First-principles data

1. Cu2SiTe3 in Cc: PBE cell volume per atom 26.7 Å³/atom
2. ScMg3BN4 in Cmcm, #63: r2SCAN enthalpy of formation -1.23 eV per atom
3. K4Li2Y3H10 in I4/mmm: PBE calculated band gap 0.00 eV
4. La2O3Te in Cc, #9: r²SCAN+rVV10 enthalpy of formation -3.09 eV per atom
5. Ruddlesden-Popper Al2Gd2SrO7: r2SCAN crystal density 6.96 g/cm³, energy above the convex hull of competing phases -20 meV per atom, crystal binding energy relative to isolated atoms 6.59 eV per atom
6. Sc2O2S in P-3m1, #164: r2SCAN crystal density 3.78 g/cm³, energy above the convex hull of competing phases 7 meV per atom, crystal binding energy relative to isolated atoms 6.67 eV per atom
7. TiBaK2S4 in I-42m, #121: r²SCAN+rVV10 magnetic moment per atom 0.00 μB per atom
8. wurtzite CuCl: r2SCAN crystal density 4.28 g/cm³, crystal binding energy relative to isolated atoms 3.15 eV per atom; vs experiment: CuCl (F-43m): cohesive energy 143 kcal/mol, or 3.1 eV per atom (four-coordinate structure); CuCl (phase not stated): density 4.14 g/cm³ (cubic crystals)
9. BeMgSi3C4 in P3m1, #156: PBE B0 182 GPa
10. Ru2CuO6 in P42/mnm, #136: r2SCAN enthalpy of formation -1.00 eV per atom
11. Mo6YbS8 in P-1, #2: r2SCAN enthalpy of formation -1.01 eV per atom
12. BiYBa2O6 in R-3, #148: r2SCAN calculated Eg (direct) 2.75 eV
13. TlI in Cmcm: an optimally tuned hybrid (PBE-based) tuned short-range exact-exchange mixing parameter 36.2 %, spatial spread of the Wannier orbital on which the hybrid functional is tuned 4.89 Å²
14. BeIr4Gd in Cmmm, #65: r2SCAN magnetic moment per atom 0.00 μB per atom
15. Ru2NdSi2 in I4/mmm, #139: r2SCAN G 87.2 GPa, modulus of elasticity 217 GPa
16. RuO4 in C2/c, #15: r2SCAN magnetic moment per atom 0.00 μB per atom
17. Cu3K3P2 in R-3m, #166: r²SCAN+rVV10 cell volume per atom 22.6 Å³/atom; vs experiment: volume 23.53 Å³/atom (diffraction)
18. TiCrF5 in C2/c, #15: r²SCAN+rVV10 cell volume per atom 13.3 Å³/atom
19. Föppl-structure Li2O2: an optimally tuned hybrid (PBE-based) calculated Eg^dir − Eg (optimally tuned hybrid) 0.00 eV, tuned short-range exact-exchange mixing parameter 42.8 %, spatial spread of the Wannier orbital on which the hybrid functional is tuned 1.65 Å²
20. Au2NaKS4 in C2/m, #12: HSE06 cell volume per atom 25.6 Å³/atom
21. MnGeTe3 in R-3, #148: r2SCAN magnetic moment per atom 0.80 μB per atom
22. NiCdF4 in P-421m, #113: r²SCAN+U magnetic moment per atom 0.00 μB per atom
23. PaYRa2O6 in P4/mnc, #128: r2SCAN enthalpy of formation -3.58 eV per atom
24. CuNdO2 in R-3m, #166: HSE06 (remark: 4f levels left out) calculated Eg (direct) 3.89 eV; vs experiment: optical gap 3.14 eV (powder)
25. CoCsO2 in P-1, #2: r²SCAN+U calculated Eg (direct) 1.51 eV
26. LiCuMnS2 in Fdd2: r2SCAN magnetic moment per atom 0.00 μB per atom
27. Zn3CuYTe5 in P3m1, #156: r2SCAN crystal density 5.76 g/cm³, energy above the convex hull of competing phases 16 meV per atom, crystal binding energy relative to isolated atoms 3.14 eV per atom
28. Th2O2NH in P-4m2, #115: HSE06 calculated Eg (direct) 4.21 eV
29. SnVRh2 in I4/mmm, #139: r2SCAN cell volume per atom 15.2 Å³/atom; vs experiment: volume 15.04 Å³/atom (diffraction)
30. TaScN2 in P63/mmc, #194: PBE enthalpy of formation -1.64 eV per atom
31. SnRb2F6 in P-3m1, #164: r2SCAN B0 29 GPa
32. Cs3Rb2Ca2Cl9 in Cmc21, no spin: r²SCAN+rVV10 crystal density 2.84 g/cm³, crystal binding energy relative to isolated atoms 3.77 eV per atom